HSE06 run on Nd2Te3O12 in C2/c (remark: 4f levels left out) finished: calculated bandgap = 3.29 eV
r2SCAN run on LaTa3O9 in Pnma, (001) surface finished: specific surface energy = 1.02 J/m^2
r2SCAN+rVV10 run on Li3 Rb1 Sb2 Sc2 Te2 in R3m finished: density ρ = 4.55 g/cm3, energy above the convex hull of competing phases = 89 meV/atom, cohesive energy per atom = 3.56 eV atom⁻¹
r2SCAN+U run on Fe1 Ge2 K1 O8 Si1 in P1̄ finished: ΔEf = -2.18 eV atom⁻¹
HSE06 run on As1 Bi1 O6 Zn1 in P3̄1c finished: calculated Eg^dir = 0.20 eV, calculated energy gap including spin-orbit interaction = 0.22 eV
r2SCAN run on Ti16IrPt15Ge16 in I-43m finished: area-averaged γ of the equilibrium crystal shape (ECS) = 1.87 J/m^2, ECS flatness = 1, elongation ratio of the Wulff shape = 1, sphericity Ψ of the equilibrium particle shape = 0.93, energy of formation of a 5 nm nanocrystal = -0.696 eV atom⁻¹
band alignment in G0W0 (on r2SCAN's bands) run on (101) Mg3 N4 W1 surface in I4̄2m (remark: about 2.0 eV more on a face of like energy) finished: E_vac − E_VBM (G0W0, lowest-energy surface) = 5.40 eV, EA (G0W0) = 0.74 eV
r2SCAN run on Ge1 P5 Si4 in P4₂/m finished: density ρ = 2.10 g/cm3, energy above the convex hull of competing phases = 37 meV/atom, cohesive energy per atom = 4.07 eV atom⁻¹
PBEsol run on Si1 V1 Zr1 in P4/nmm finished: volume = 15.9 Å3/atom; vs lab value: volume = 16.41 Å³/atom (diffraction)
r2SCAN+U run on O6 Si2 W1 in C2/c (remark: the magnetic order is undecided) finished: net magnetic moment μ = 0.22 μB/atom
r2SCAN+rVV10 run on Tl2Nb4O11 in C2 finished: density ρ = 6.14 g/cm3, energy above the convex hull of competing phases = 32 meV/atom, cohesive energy per atom = 6.29 eV atom⁻¹
PBEsol run on Ca3 Cs1 O1 in P4mm finished: net magnetic moment μ = 0.00 μB/atom
the study of adsorption in HSE06+D4 (starting from r2SCAN's structures) run on (001) Ge1 Nb1 Zr1 surface in P4/nmm finished: adsorption energy ΔE_C calculated with HSE06+D4 = 2.03 eV
r2SCAN run on Sc2SnTe in P4/nmm finished: density ρ = 5.42 g/cm3, energy above the convex hull of competing phases = 90 meV/atom, cohesive energy per atom = 4.35 eV atom⁻¹, N(EF) = 0.31 per eV per atom
r2SCAN run on Y4Au3ZnPb4 in P-43m finished: ΔEf = -0.70 eV atom⁻¹
r2SCAN run on Nb2 O3 in C2/c finished: ΔEf = -2.55 eV atom⁻¹